DFT results

Q: What does GGA-PBEsol give for a two-dimensional crystal of zirconium diselenide (remark: without LO-TO splitting)?
A: The ω_max(Γ) is 257 cm^-1.

Q: What does PET-OMAD-S (machine-learned potential) give for Ga₆Se₇ in #11 (remark: doubtful: it relaxed to a cell whose proportions differ from the given one's by over 8%; without LO-TO splitting)?
A: The ω_max(Γ) is 297 cm^-1.

Q: What does GGA-PBE give for ordered MgSn₀.₇₅Si₀.₂₅P₂ in #156 (remark: without LO-TO splitting)?
A: The ω_max(Γ) is 499 cm^-1.

Q: What does GFN1-xTB (tight binding) give for Ga₂AlAs₃ in #156 (biaxial ε_∥ = -1.6%, (101̄0) plane) (remark: without LO-TO splitting)?
A: The ω_max(Γ) is 341 cm^-1.

Task: estimate the MACE-MPA-0 (machine-learned potential) result for RuAl₂ in #139 (at 12 GPa) (remark: without LO-TO splitting).
Answer: ω_max(Γ) 470 cm^-1

Q: What does DFT-LDA give for a two-dimensional crystal of GeBi₂Te₄ (remark: without LO-TO splitting)?
A: The ω_max(Γ) is 184 cm^-1.

Q: What does MACE-MPA-0+D3(BJ) (machine-learned potential) give for ordered Ba₀.₅Sr₀.₅Hf₀.₅Ti₀.₅O₃ in #47 (remark: without LO-TO splitting)?
A: The ω_max(Γ) is 774 cm^-1.

Measurements on unstrained LaCl3 (P63/m) find a highest zone-centre phonon of 217 cm⁻¹ (Raman scattering).
Task: estimate the GGA-PBE result for hexagonal lanthanum chloride in #176 (biaxial ε_∥ = +3.6%, (0001) plane) (remark: without LO-TO splitting).
Answer: ω_max(Γ) 232 cm^-1

Q: What does GGA-PBEsol give for SnWTe₈ in #89 (at the lattice parameters of TiWTe₈) (remark: without LO-TO splitting)?
A: The ω_max(Γ) is 160 cm^-1.

Q: What does SevenNet-0 (machine-learned potential) give for ordered NaTa₀.₅Nb₀.₅O₃ in #146 (remark: without LO-TO splitting)?
A: The ω_max(Γ) is 899 cm^-1.

Task: estimate the r²SCAN result for ordered Ge₀.₅Si₀.₅O₂ in #65 (applied [001]–[010] shear of +3%) (remark: without LO-TO splitting).
Answer: ω_max(Γ) 907 cm^-1

Task: estimate the rVV10 result for Ti2CS2 in I4/mmm (remark: without LO-TO splitting).
Answer: ω_max(Γ) 545 cm^-1

Task: estimate the MACE-MPA-0 (machine-learned potential) result for InAlPBi in R3m (remark: without LO-TO splitting).
Answer: ω_max(Γ) 384 cm^-1

Task: estimate the PET-MAD-S 1.6 (machine-learned potential) result for CsSnI₂Br perovskite in #123 (uniaxial [100] strain of +1.5%) (remark: without LO-TO splitting).
Answer: ω_max(Γ) 54 cm^-1

Q: What does SevenNet-0 (machine-learned potential) give for VTa₂N₃ in #187 (remark: without LO-TO splitting)?
A: The ω_max(Γ) is 561 cm^-1.

Q: What does r²SCAN give for TiSiC₂ in #156 (remark: without LO-TO splitting)?
A: The ω_max(Γ) is 820 cm^-1.

Task: estimate the GGA-PBEsol result for SrSc₂TiO₆ in #44 (at the lattice parameters of BaSc₂TiO₆) (remark: without LO-TO splitting).
Answer: ω_max(Γ) 710 cm^-1

Q: What does GFN1-xTB (tight binding) give for GeSi₃C₃Sn in #156 (remark: without LO-TO splitting)?
A: The ω_max(Γ) is 792 cm^-1.

Task: estimate the PET-OMat-S (machine-learned potential) result for GaAl2AsSb2 in P3m1 (remark: without LO-TO splitting).
Answer: ω_max(Γ) 344 cm^-1

Task: estimate the DFT-LDA result for ordered InP₀.₅Sb₀.₅ in #115 (remark: without LO-TO splitting).
Answer: ω_max(Γ) 286 cm^-1

Q: What does rSCAN give for InGaN2 in P-4m2 (remark: without LO-TO splitting)?
A: The ω_max(Γ) is 633 cm^-1.

Task: estimate the GGA-PBEsol result for strontium disilicide in #213 (biaxial ε_∥ = -1.5%, (111) plane) (remark: without LO-TO splitting).
Answer: ω_max(Γ) 440 cm^-1

Q: What does GGA-PBEsol give for In2GeSiO7 in Cm (remark: without LO-TO splitting)?
A: The ω_max(Γ) is 1055 cm^-1.

Task: estimate the r²SCAN result for InGa₂Al₃N₆ in #156 (under biaxial strain of -2.4% in the (101̄0) plane, other dimensions fixed) (remark: without LO-TO splitting).
Answer: ω_max(Γ) 887 cm^-1

When unstrained Zr0.5Ti0.5O2 (zirconium titanate, Zr/Ti disordered, Pbcn) is measured, the highest zone-centre phonon is 790 cm⁻¹ (powder, Raman spectroscopy).
Q: What does DFT-LDA give for ordered Zr₀.₅Ti₀.₅O₂ in #119 (biaxial ε_∥ = -1%, (001) plane) (remark: without LO-TO splitting)?
A: The ω_max(Γ) is 703 cm^-1.

Task: estimate the r²SCAN result for Ga₃AsSb₂ in #119 (uniaxial [001] strain of +2.4%) (remark: without LO-TO splitting).
Answer: ω_max(Γ) 242 cm^-1

When unstrained Cs2AgSbCl6 (Fm-3m) is measured, the highest zone-centre phonon is 288 cm⁻¹ (powder, Raman).
Task: estimate the GGA-PBEsol result for cesium silver antimony chloride double perovskite (under biaxial strain of +3% in the (001) plane, other dimensions fixed) (remark: without LO-TO splitting).
Answer: ω_max(Γ) 247 cm^-1

Task: estimate the MACE-MPA-0 (machine-learned potential) result for ordered Cd₀.₂₅Hg₀.₇₅Se₀.₂₅Te₀.₇₅ in #25 (remark: without LO-TO splitting).
Answer: ω_max(Γ) 141 cm^-1

Task: estimate the PET-MAD-S 1.6 (machine-learned potential) result for HfSiC₂ in #156 (remark: without LO-TO splitting).
Answer: ω_max(Γ) 866 cm^-1

Task: estimate the PET-OMat-S (machine-learned potential) result for Al₂NP in #156 (biaxial ε_∥ = +1%, (0001) plane) (remark: without LO-TO splitting).
Answer: ω_max(Γ) 626 cm^-1

When unstrained KF (Fm-3m) is measured, the highest zone-centre phonon is 185.8 cm⁻¹.
Q: What does PBE+D3(BJ) give for rocksalt potassium fluoride (uniaxial [001] strain of +2%) (remark: without LO-TO splitting)?
A: The ω_max(Γ) is 188 cm^-1.

Q: What does PET-OMAD-S (machine-learned potential) give for ordered Ba₀.₅Ca₀.₅Mg₂As₂ in #10 (remark: without LO-TO splitting)?
A: The ω_max(Γ) is 297 cm^-1.